Simulation summary

CaRe2O8 (calcium perrhenate) in P-3 | r²SCAN0 | heat of formation -2.07 eV/atom
ordered Mg0.75Hg0.25 in Pm-3m | r2SCAN | heat of formation -0.15 eV/atom; vs lab value: Mg3Hg (phase not stated): formation enthalpy -84.5 kJ/mol (298 K, Knudsen effusion mass spectrometry)
ZnGeN2 (zinc germanium dinitride) in Pmc2_1 | r2SCAN | heat of formation -0.29 eV/atom
SiNF7 in R3m | r²SCAN+rVV10 | heat of formation -2.11 eV/atom
Y2Si2O7 (YDS) in Fd-3m | r2SCAN | heat of formation -3.35 eV/atom
Lu2HfZrAuTl3 in P4mm | r2SCAN | heat of formation -0.29 eV/atom
Y3O in R-3c | r2SCAN | heat of formation -1.51 eV/atom
Zr2Nb6In in I4/mmm | r2SCAN | heat of formation -0.08 eV/atom
zinc-blende BP in F-43m | r²SCAN+rVV10 | heat of formation -0.49 eV/atom; vs lab value: formation enthalpy -115 kJ/mol (give or take 0.024, from β-rhombohedral boron and white phosphorus, at 298 K, by fluorine combustion calorimetry)
Mg6ZnBe5Si6O24 in P1 | r2SCAN | heat of formation -2.95 eV/atom
InAl2Sb3 in Cmc2_1 | r²SCAN+rVV10 | heat of formation -0.22 eV/atom
ordered GaSe0.75S0.25 in P6_3/mmc | r²SCAN+rVV10 | heat of formation -0.70 eV/atom
ordered In0.5Al0.5P in P-4m2 | r²SCAN+rVV10 | heat of formation -0.53 eV/atom
NaCuPt2O6 in Cmmm | r²SCAN+U | heat of formation -0.93 eV/atom
Pb5As2 in R-3m | optB86b-vdW | heat of formation 0.03 eV/atom
Be3As2 in I-42d | r²SCAN+rVV10 | heat of formation -0.17 eV/atom
PdPtSe2 in R3m | rev-vdW-DF2 | heat of formation -0.23 eV/atom
KHf4Al4C7 in P-3m1 | r2SCAN | heat of formation -0.59 eV/atom
W6Fe6C in Fd-3m | r2SCAN | heat of formation 0.05 eV/atom
Au3Al in Pm-3m | r2SCAN | heat of formation -0.17 eV/atom
Ni3Sn4 in C2/m | r2SCAN | heat of formation -0.17 eV/atom; vs lab value: formation enthalpy -168 kJ/mol, or -0.2487 eV/atom (solution calorimetry in liquid tin)
Th2ZrS6 in P-62m | r²SCAN+rVV10 | heat of formation -2.10 eV/atom
ordered Cd0.5Zn1.5Ni2PdPtO8 in Pmm2 | r²SCAN+U | heat of formation -1.14 eV/atom
(HXe)(CN) in R3m | r²SCAN+rVV10 | heat of formation 1.15 eV/atom
NiMn5O12 in Cmmm | r²SCAN+U | heat of formation -1.62 eV/atom
LaMg4Pd in Pmma | r2SCAN | heat of formation -0.36 eV/atom
Si4B12O13 in P-3m1 | r2SCAN | heat of formation -1.87 eV/atom
Mn3As in I-4 | r2SCAN | heat of formation -0.23 eV/atom
Y2Ti3O9 in P2_12_12_1 | r2SCAN | heat of formation -3.54 eV/atom
Mn5FeAs4 in P-4m2 | r2SCAN | heat of formation -0.30 eV/atom
Ca2TiNbO6 in R3 | r2SCAN | heat of formation -3.19 eV/atom
CaY3C6 in R3c | r2SCAN | heat of formation -0.31 eV/atom